Computed values

| Formula | Space group | Case | Functional | Remark | Cell volume per atom [Å³/atom] | experimental value |
|---|---|---|---|---|---|---|
| Hf$_{2}$InN (hafnium indium nitride) | P6$_{3}$/mmc | - | HSE06 | - | 16.8 | - |
| SrCdZn2Si2 | P-3m1 | - | PET-OMat-S (machine-learned potential) | - | 20.9 | - |
| TaMo6 | R-3m | - | r2SCAN | - | 15.9 | - |
| MgTe (magnesium telluride) | R$\bar{3}$m | +1% uniaxial strain along [11-20] | HSE06+D3 | - | 33.0 | unstrained MgTe (P63mc): volume = 32.42 Å³/atom (diffraction) |
| Ta2GeSi3 | P4mm | - | LDA | - | 14.6 | - |
| SrZn$_{2}$F$_{6}$ (strontium zinc fluoride) | P$\bar{3}$1m | -2% uniaxial strain along [1-100] | PET-MAD-S 1.6 (machine-learned potential) | - | 14.1 | - |
| intermetallic Fe$_{3}$Ni$_{5}$ | P2/m | - | PBEsol | - | 10.7 | - |
| CsRbHCl | R3m | -0.8% biaxial strain in the (0001) plane | r2SCAN | - | 34.5 | - |
| ordered Mg$_{1.5}$Hg$_{0.5}$MnS$_{3}$ | P3m1 | - | r2SCAN+rVV10 | not the ground state | 22.8 | - |
| SnMgTe$_{2}$ (tin magnesium telluride) | P3m1 | - | r2SCAN+rVV10 | - | 34.4 | - |
| ordered Cu$_{2}$Al$_{0.5}$Ga$_{0.5}$S$_{3}$ | Cm | - | r2SCAN | - | 18.1 | - |
| CuAu-ordered CuGaSe$_{2}$ | - | - | mBEEF | - | 22.0 | CuGaSe2 (I-42d): volume = 21.76 Å³/atom (293 K, diffraction) |
| ordered Y$_{3}$Zn$_{1.5}$Hg$_{0.5}$In | I4mm | - | PET-OMat-S (machine-learned potential) | - | 24.7 | - |
| TiAlSi (titanium aluminum silicide) | Cmcm | - | PBEsol | - | 14.7 | - |
| Ba$_{2}$MgS$_{2}$Br$_{2}$ | I4/mmm | +2% biaxial strain in the (100) plane | PBEsol | - | 29.1 | - |
| NaMgAs (sodium magnesium arsenide) | P$\bar{6}$m2 | - | r2SCAN | - | 25.7 | NaMgAs (P4/nmm): volume = 23.26 Å³/atom (diffraction) |